DFT results

Within HSE06@PBE, lanthanum niobate (LaNbO4) in No. 65 is found to have a theoretical band gap of 3.91 eV. When LaNbO4 (C2/c) is measured, the optical gap is 4.35 eV (from a fit that allows for excitons, at an unstated temperature, by diffuse reflectance, on a powder).
Ruddlesden-Popper Sr2SnO4 in I4/mmm (+1% biaxial strain in the (100) plane) was studied in PBE+D3, where its theoretical band gap equals 2.70 eV. Measurements on unstrained Sr2SnO4 (Cmce) find an optical gap of 4.6 eV (roughly, at an unstated temperature, by optical absorption).
ordered Sn0.2Si0.8 in No. 8 (ε_biax = +1.2% in the (001) plane) was studied in GGA-PBEsol (remark: doubtful: the gap is so narrow that the bands may be crossed or inverted), where its theoretical band gap equals 0.04 eV.
Within HSE06@PBE, WMoSe2Te2 in No. 187 (ε_biax = +1.2% in the (0001) plane) (remark: doubtful: the step to a band edge, which was taken from another method's bands, may not hold here) is found to have a theoretical band gap of 0.91 eV.